We ran r2SCAN+rVV10 on Na5AgAs2 (P63/mmc) and found that its gap slope with pressure is 94.3 meV/GPa, its theoretical gap slope with log volume is -2.62 eV, its theoretical least direct gap slope with log volume is -2.62 eV and its hydrostatic bulk modulus is 27.8 GPa.
When C$_{11}$H$_{9}$N$_{5}$S (P$\bar{1}$, No. 2) is calculated with r2SCAN+rVV10, the gap slope with pressure is -127 meV/GPa, the theoretical gap slope with log volume is 1.33 eV, the theoretical least direct gap slope with log volume is 0.98 eV and the hydrostatic bulk modulus is 10.4 GPa.
When Na4CoO3 (Cc) is calculated with r2SCAN+U, the gap slope with pressure is 53.7 meV/GPa, the theoretical gap slope with log volume is -2.74 eV, the theoretical least direct gap slope with log volume is -2.65 eV, the log moment slope with log volume is 0.01 and the hydrostatic bulk modulus is 50.9 GPa.
When BaLa2O4 (Pnma) is calculated with r²SCAN, the gap slope with pressure is -22.8 meV/GPa, the theoretical gap slope with log volume is 1.87 eV, the theoretical least direct gap slope with log volume is 1.36 eV and the hydrostatic bulk modulus is 82.0 GPa.
We ran r²SCAN on BaZrV2O8 (C2/m) and found that its gap slope with pressure is 31.9 meV/GPa, its theoretical gap slope with log volume is -1.23 eV and its hydrostatic bulk modulus is 38.4 GPa.
We ran r2SCAN+rVV10 on AlKSb$_{4}$ (Pnma, No. 62) and found that its gap slope with pressure is -7.5 meV/GPa, its theoretical gap slope with log volume is 0.19 eV, its theoretical least direct gap slope with log volume is 0.19 eV and its hydrostatic bulk modulus is 24.9 GPa.
When Sr$_{4}$NaSb$_{3}$O$_{12}$ (P2$_{1}$/c, No. 14) is calculated with r²SCAN, the gap slope with pressure is 56.9 meV/GPa, the theoretical gap slope with log volume is -7.07 eV and the hydrostatic bulk modulus is 124 GPa.
We ran r²SCAN on Be$_{2}$PbK$_{2}$F$_{8}$ (R$\bar{3}$m, No. 166) and found that its gap slope with pressure is 5.1 meV/GPa, its theoretical gap slope with log volume is -0.25 eV, its theoretical least direct gap slope with log volume is -0.43 eV and its hydrostatic bulk modulus is 49.6 GPa.
When Cs2Th(AsO4)2 (I41/amd) is calculated with r²SCAN, the gap slope with pressure is 35.6 meV/GPa, the theoretical gap slope with log volume is -2.47 eV and the hydrostatic bulk modulus is 69.6 GPa.
We ran r2SCAN+U on NiCO3 (R-3c) and found that its gap slope with pressure is 17.0 meV/GPa, its theoretical gap slope with log volume is -2.37 eV, its theoretical least direct gap slope with log volume is -2.74 eV, its log moment slope with log volume is 0.04 and its hydrostatic bulk modulus is 139 GPa. When it is measured, the bulk modulus is 131 GPa (calcite structure, powder, 300 K, high-pressure energy-dispersive XRD).
When SnMgTe$_{2}$ (P3m1, No. 156) is calculated with r2SCAN+rVV10, the gap slope with pressure is -26.3 meV/GPa, the theoretical gap slope with log volume is 0.94 eV, the theoretical least direct gap slope with log volume is 1.48 eV and the hydrostatic bulk modulus is 35.7 GPa.
When C8H12Li2N2O13 (P21/m) is calculated with r2SCAN+rVV10, the gap slope with pressure is -59.5 meV/GPa, the theoretical gap slope with log volume is 1.27 eV, the theoretical least direct gap slope with log volume is 1.07 eV and the hydrostatic bulk modulus is 21.3 GPa.